Simulation summary

- lithium scandate in I41/amd, no. 141: r2SCAN shifted to the HSE06 gap long-wavelength refractive index 1.90, electronic contribution to the dielectric constant 3.62, refractive index n (λ = 589 nm) 1.93, long-wavelength Δn 0.008, refractive-index anisotropy at 589 nm 0.007, Abbe's number 43
- KAg3Mn(CN)6 in P312: r2SCAN meta-GGA atomic volume 19 Å^3/atom [measured: volume 19.88 Å³/atom (293 K, diffraction)]
- ScPdAl in Pnma: r2SCAN meta-GGA bulk modulus K 116 GPa
- Bi2MnTiO6 in R3, no. 146: r2SCAN+U electric field gradient Vzz at Mn 3.19 ×10²¹ V/m², EFG asymmetry parameter η at the Mn site 0.00, Mn quadrupolar coupling constant CQ (absolute value) 25.4 MHz, maximum manganese nuclear quadrupole resonance (NQR) frequency 7.63 MHz, electric field gradient Vzz at Ti 2.86 ×10²¹ V/m², EFG asymmetry parameter η at the Ti site 0.00
- FeRh8Pt2 in C2/m, no. 12: r2SCAN meta-GGA 46 component of the elastic stiffness tensor in Voigt notation -2.0 GPa
- Mg3PoO6 in R-3, no. 148: r2SCAN meta-GGA formation energy per atom -2.1 eV/atom
- Nb14RhSn in Cmmm, no. 65: r2SCAN meta-GGA 5p orbital population per Sn atom (occupied states) 2.8, tin 5p band centre (filled states only, Fermi level at zero) -3.43 eV
- RhIn3 in Pnma: r2SCAN meta-GGA formation energy per atom -0.4 eV/atom
- TiTa3Mo in Cm, no. 8: r2SCAN meta-GGA Fermi-level DOS projected onto Ti 3d orbitals (per eV per Ti atom) 1.11, Fermi-level DOS projected onto Ta 5d orbitals (per eV per Ta atom) 0.88, Fermi-level DOS projected onto Mo 4d orbitals (per eV per Mo atom) 0.52
- Pd2AuAl2 in Cmc21, no. 36: r2SCAN meta-GGA resistivity–mean free path product along the worst axis 16.5 ×10⁻¹⁶ Ω m²
- Y2Au3Ga6 in P-62m, no. 189: r2SCAN meta-GGA volume-normalised absorption cross-section of a small spherical particle in water over 400–700 nm 11 μm²/μm³, volume-normalised absorption cross-section of a small spherical particle in water over 700–1350 nm 5.4 μm²/μm³
- Rb2TlFeCl6 in R-3m, no. 166: r2SCAN+U+rVV10 net magnetic moment μ 0.0 μB/atom
- VFeRhIr in I-4m2, no. 119: r2SCAN meta-GGA resistivity–mean free path product along the worst axis 9.49 ×10⁻¹⁶ Ω m²
- NiCoCl4 in P2/m, no. 10: r2SCAN+U+rVV10 3d orbital population per Ni atom (occupied states) 8.3, centroid of the occupied Ni 3d PDOS (E_VBM = 0) -3.06 eV, 3d orbital population per Co atom (occupied states) 7.2, centroid of the occupied Co 3d PDOS (E_VBM = 0) -2.86 eV, 3p orbital population per Cl atom (occupied states) 5.6, centroid of the occupied Cl 3p PDOS (E_VBM = 0) -2.25 eV
- Sr3FeTc2O9 in P-3m1, no. 164: r2SCAN+U shortest Tc–O bond length 1.94 Å, shortest Fe–O bond length 1.99 Å, shortest Sr–O bond length 2.75 Å
- Mn2AuC in R-3m, no. 166: r2SCAN meta-GGA dip position in the reflection spectrum 420 nm, reflectance at the dip 42 %